Benchmark for C10H6N2S2 (C2/c)

Volume
- measured: 11.16 Å³/atom (150 K, diffraction)
- calculated, r²SCAN+rVV10: 10.79 Å³/atom